formula  space group  system  functional  remark  result  expt.
AgInAsI  R3m  -  DFT-LDA  -  average volume per atom 30 Å³ per atom  -
Hf2SnSiO8  Pm  -  SCAN  doubtful: it includes the strain energy of another functional's geometry  enthalpy of formation -3.0 eV/atom  -
CsHgBr3  No. 194  -  PET-MAD-S 1.6 (machine-learned potential)  -  enthalpy of formation -1.3 eV/atom  -
Sn5SiGe6  P3m1  -  DFT (PBEsol)  -  VRH shear modulus G 30.72 GPa; E_Hill 77.65 GPa; elastic stiffness c11 99.39 GPa; elastic stiffness c12 36.57 GPa; elastic stiffness c13 28.10 GPa  -
Cu4Al (10-11)  No. 166  9.2 Å film  revPBE  -  workfunction 3.9 eV  -
Rb3CuO2  No. 14  -  DFT (PBEsol)  -  lattice constant a 6.676 Å; b 9.613 Å; c-axis lattice parameter 9.345 Å; lattice angle β of the conventional cell 111.9 °  a = 9.319, b = 9.658, c = 6.759 Å (X-ray diffraction, on the paper's own axes)
WMo3S8  Pmm2  Se substituting for S (site 4 of 4), 1 in 16  PET-MAD-S 1.6+D3(BJ) (machine-learned potential)  -  energy of substitution 0.5 eV  -
BaSrO2 (110)  No. 123  8.0 Å film  DFT (PBEsol)  -  surface formation energy 0.4 J/m²  -
Ta2WRu  No. 123  -  MACE-MPA-0 (machine-learned potential)  -  elastic stiffness c44 104.4 GPa; Poisson's ratio (Voigt–Reuss–Hill average) 0.321; isotropic aggregate VP 5.211 km s⁻¹; S-wave velocity of the polycrystalline material 2.677 km s⁻¹; Debye temperature derived from elastic moduli 350.3 K  -
WC-type niobium nitride  No. 187  Sn on the Nb site (SnNb), under +0.75% of biaxial strain in the (0001) plane, 12.5% Sn  DFT (PBEsol)  -  DOS near EF (about ±0.4 eV) 0.185 states/eV per atom  -
ZrTe2  P-3m1  sheet, 2 layers  PBE+D3(BJ)  -  DOS near EF (about ±0.2 eV) 0.319 states/eV per atom  -
YSc3Al2N6  No. 156  C on the N site (CN) (site 5 of 6), 5.56% C  HSE06 hybrid DFT  doubtful  M_tot per cell 0.333 μ_B; largest local magnetic moment (spin contribution) 0.119 μ_B  -